compound	symmetry	case	method	result	experiment
ordered Ge0.625Si0.375	P-4m2	-	DFT (r2SCAN)	Debye temperature ΘD from the average sound velocity 444.4 K	-
Y5Sn3	P6_3/mcm	-	DFT-PBEsol	calculated electronic band gap 0.0 eV	-
alpha-PbO2-type GeO2	Pbcn	-	DFT (r2SCAN)	K0 263 GPa	bulk modulus = 256 GPa (powder, diamond-anvil X-ray diffraction)
Pt3TiTeSe7	Cm	-	r2SCAN+D3(BJ)	minimum first-shell coordination distance d_min of Te 2.640 Å; longest Te bond length in the first coordination shell 2.884 Å	-
CoNi2Al3	P4/mmm	-	SevenNet-0 (machine-learned potential)	heat of formation -0.7 eV atom⁻¹	-
ordered Ba0.5Sr0.5RuO3	Imm2	under uniaxial strain of +0.75% in the [001] direction	DFT-PBEsol	calculated electronic band gap 0.0 eV	-
tetragonal rutile vanadium(IV) oxide	-	-	optPBE-vdW	total magnetic moment per atom 0.3 μB per atom	-
Cr2Hf2C3	C2/m	-	DFT-PBEsol	volume per atom 11 Å^3/atom	-